crystal & space group & case & method & remark & result & observed \\
\hline
orthorhombic Al$_{4}$As$_{6}$Ga$_{3}$Sb & #44 & - & hybrid DFT (HSE06) & - & magnetic moment 0.00 μB per atom & - \\
rhombohedral O$_{5}$Sc$_{2}$Zn$_{2}$ & #160 & - & hybrid DFT (HSE06) & - & computed band gap E$_{g}$ 4.26 eV & - \\
triclinic Bi$_{4}$O$_{11}$Ta$_{2}$ & #2 & - & hybrid DFT (HSE06) & - & magnetic moment 0.00 μB per atom & - \\
alpha-iron(III) oxide & #167 & - & r²SCAN+U+rVV10 & - & cell volume per atom 10.1 Å^3/atom & volume = 10.04 Å³/atom (diffraction) \\
monoclinic O$_{5}$TiW & #12 & - & DFT (r2SCAN) & - & G 59 GPa; E 157 GPa & - \\
rhombohedral CuGdO$_{3}$ & #167 & - & hybrid DFT (HSE06) & - & E$_{form}$ -1.94 eV per atom & - \\
inverse spinel magnesium gallate & #91 & - & r²SCANh & - & cell volume per atom 10.0 Å^3/atom & - \\
monoclinic EuO$_{14}$P$_{5}$ & #14 & - & hybrid DFT (HSE06) & - & computed band gap E$_{g}$ 3.44 eV & - \\
trigonal ThTe$_{2}$ (thorium ditelluride) & #164 & - & DD-RSH-CAM with spin-orbit coupling & - & computed DD-RSH-CAM E$_{g}$(min. direct) − E$_{g}$(fundamental) 0.30 eV & - \\
2H-WS2 & P63/mmc & - & DFT (r2SCAN) & - & clamped-ion dielectric permittivity ε(∞) 10.65 & WS2 (3R, R3m): electronic permittivity = 6.8 (along c, 77 K, derived from reflectance at 0.83 um, liquid-nitrogen temperature) \\
KAuO & I4/mmm & - & DFT (r2SCAN) & - & G 16 GPa; E 41 GPa & - \\
L10 titanium aluminide & - & - & DFT (r2SCAN) & the magnetic order is undecided & maximum local magnetic moment 0.40 Bohr magnetons; net magnetization 0.00 T; magnitude of the spin polarization at the Fermi level 0.00 %; ferromagnetic stabilization energy relative to the lowest competing magnetic order -1 meV per magnetic atom & - \\
orthorhombic B$_{2}$Co$_{2}$Zn & #65 & - & DFT (r2SCAN) & - & magnetic moment 0.00 μB per atom & - \\
rhombohedral BiCaIMg & #166 & - & hybrid DFT (HSE06) & - & computed minimum direct energy gap 2.13 eV; computed band-gap energy (incl. SOC) 1.27 eV & - \\
YCr4C4 & P42/nmc & - & DFT (r2SCAN) & - & cell volume per atom 10.4 Å^3/atom & - \\
monoclinic AsBCaO$_{5}$ & #14 & - & DFT (r2SCAN) & - & E$_{form}$ -2.33 eV per atom & - \\
trigonal Cs$_{2}$InPt$_{2}$ & #164 & - & r²SCAN+rVV10 & - & E$_{form}$ -0.31 eV per atom & - \\
W18MoNS34 & P3m1 & - & r²SCAN+rVV10 & - & mass density 7.77 g/cm³; E$_{hull}$ (compound itself excluded from the hull) 90 meV/atom; cohesive energy per atom 5.74 eV per atom & - \\
monoclinic Al$_{2}$As$_{5}$CuSn$_{2}$ & #5 & v$_{\mathrm{Sn}}^{×}$ & DFT (r2SCAN) & - & change in total cell magnetization due to one vacancy 0.00 Bohr magnetons & - \\
orthorhombic C$_{3}$Nb$_{6}$Sb$_{2}$Zn & #63 & (001) facet & the study of adsorption in HSE06+D4 (starting from r²SCAN's structures) & - & H adsorption energy (HSE06+D4) -1.19 eV & - \\
monoclinic CsH$_{2}$RbSSe & #6 & - & hybrid DFT (HSE06) & - & computed minimum direct energy gap 3.85 eV; computed band-gap energy (incl. SOC) 3.77 eV & - \\
RbCuSe & Pnma & - & r²SCAN+rVV10 & - & computed band gap E$_{g}$ 0.34 eV & - \\
high-pressure clinoenstatite (magnesium metasilicate) & #15 & - & DFT (r2SCAN) & - & cell volume per atom 10.1 Å^3/atom & MgSiO3 (Pbca): volume = 10.41 Å³/atom (diffraction) \\
rhombohedral CdO$_{2}$Tl$_{2}$ & #166 & - & DFT (r2SCAN) & - & r2SCAN electronic dielectric constant 6.78 & - \\
trigonal Cd$_{4}$N$_{7}$Ti$_{8}$ & #164 & - & DFT (PBEsol) & - & magnetic moment 0.00 μB per atom & - \\
WPt3 & P-3m1 & (0001) surface, sites: 1 & RPA, on RPBE's structures & - & hydrogen adsorption energy in the random phase approximation -0.48 eV; E$_{ads}$^RPA(OH) 1.27 eV; atomic hydrogen adsorption energy minus OH adsorption energy within the random-phase approximation (RPA) -1.75 eV & - \\
orthorhombic As$_{2}$CrO$_{12}$Zr$_{2}$ & #60 & Cu$_{\mathrm{i}}$ & DFT (r2SCAN) & may include the filling of a band & binding energy E$_{b}$ of one inserted Cu atom -0.46 eV & - \\
trigonal K$_{2}$GeF$_{6}$ (potassium hexafluorogermanate) & #164 & - & DFT (r2SCAN) & - & mass density 3.50 g/cm³; E$_{hull}$ (compound itself excluded from the hull) -67 meV/atom; cohesive energy per atom 4.21 eV per atom & density = 3.32 g/cm³ \\
Ni5Al4Si4 & P-43m & neutral Ni vacancy & DFT (r2SCAN) & - & change in total cell magnetization due to one vacancy 0.00 Bohr magnetons & - \\
monoclinic Nb$_{2}$Ni$_{9}$Re & #12 & - & DFT (r2SCAN) & - & bulk modulus 246 GPa & - \\
orthorhombic IrSiTb & #62 & (112) facet & DFT (PBEsol) & - & surface energy 1.67 J/m^2 & - \\
triclinic CuWO4 & P-1 & start: r²SCAN & G0W0 from r²SCAN & - & E$_{g}$ (G0W0/r2SCAN) 2.28 eV; minimum direct quasiparticle gap within a single spin channel (G_0W_0, r²SCAN starting point) 2.33 eV; exchange splitting of the conduction band minimum from G0W0 on top of r2SCAN 0.00 eV; VBM spin splitting from G0W0 with an r2SCAN starting point 0.00 eV & band gap = 2.25 eV \\